{"compound": "MgScCu4", "space_group": "No. 216", "system": "uniaxially strained by -2% along [111]", "method": "LDA", "volume [Å³/atom]": 13.6}
{"compound": "SrSb2O4", "space_group": "No. 12", "method": "vdW-DF-C09", "remark": "doubtful: it relaxed to a cell whose proportions differ from the given one's by over 8%", "volume [Å³/atom]": 17.1}
{"compound": "CdInPSe", "space_group": "R3m", "method": "r2SCAN+SOC", "volume [Å³/atom]": 27.1}
{"compound": "Zr2Ir3Cd2", "space_group": "No. 166", "method": "HSEsol", "volume [Å³/atom]": 18.3}
{"compound": "Ti2Ge5C7", "space_group": "No. 160", "system": "biaxially strained by -2.4% in the (0001) plane", "method": "PET-OMat-S (machine-learned potential)", "volume [Å³/atom]": 12.1}
{"compound": "ordered BeMgSe0.5Te1.5", "space_group": "No. 160", "method": "r2SCAN", "volume [Å³/atom]": 26.2}
{"compound": "CdRhNiPb", "space_group": "No. 216", "method": "r2SCAN-L", "volume [Å³/atom]": 17.1}
{"compound": "Cs2BaSn2Te4", "space_group": "No. 12", "method": "PBEsol", "volume [Å³/atom]": 40.7}
{"compound": "Ba2FeAg", "space_group": "No. 160", "method": "MACE-MPA-0 (machine-learned potential)", "volume [Å³/atom]": 40.1}
{"compound": "GdCuOSe", "space_group": "No. 129", "system": "uniaxially strained by +2.25% along [100]", "method": "r2SCAN", "volume [Å³/atom]": 16.9}
{"compound": "AgAuSn4Bi6", "space_group": "No. 1", "method": "r2SCAN+rVV10", "volume [Å³/atom]": 36.6}
{"compound": "SrCO3", "space_group": "No. 160", "system": "uniaxially strained by -1% along [1-100]", "method": "BEEF-vdW", "volume [Å³/atom]": 13.7, "measured": "unstrained SrCO3 (Pnma): volume 12.76 Å³/atom (diffraction)"}
{"compound": "M'-YTaO4", "system": "biaxially strained by -0.5% in the (010) plane", "method": "r2SCAN+SOC", "volume [Å³/atom]": 12.2, "measured": "unstrained YTaO4 (P2/c): volume 12.22 Å³/atom (diffraction)"}
{"compound": "CaNi2Cd", "space_group": "R-3m", "method": "TM", "volume [Å³/atom]": 19.2}
{"compound": "ordered Sc2Hf0.5Zr0.5In", "space_group": "No. 139", "method": "LDA", "volume [Å³/atom]": 21.3}
{"compound": "CaTlInBr3Cl", "space_group": "No. 8", "method": "optPBE-vdW", "volume [Å³/atom]": 34.2}
{"compound": "Ba2CaBi2", "space_group": "No. 164", "method": "HISS", "volume [Å³/atom]": 43.2}
{"compound": "RbScGeCl6", "space_group": "No. 149", "system": "biaxially strained by -1.5% in the (10-10) plane", "method": "r2SCAN+rVV10", "volume [Å³/atom]": 30.0}
{"compound": "NiAuIn2", "space_group": "P-3m1", "method": "HSE06", "volume [Å³/atom]": 19.8}
{"compound": "Sn2NbTe6", "space_group": "No. 12", "method": "rev-vdW-DF2", "volume [Å³/atom]": 31.8}
{"compound": "Y6Zn3AlGa2", "space_group": "No. 71", "method": "HISS", "volume [Å³/atom]": 22.9}
{"compound": "NiAl", "space_group": "Pmmn", "method": "HSE06", "volume [Å³/atom]": 12.3, "measured": "NiAl (Pm-3m): volume 11.96 Å³/atom (diffraction)"}
{"compound": "ordered Hf0.5Ti0.5GeC2", "space_group": "No. 156", "method": "r2SCAN", "volume [Å³/atom]": 13.3}
{"compound": "HfNbF6", "space_group": "Fm-3m", "method": "SCAN+rVV10", "remark": "doubtful: a missing or small moment may come from starting with too little spin, or none", "volume [Å³/atom]": 17.5}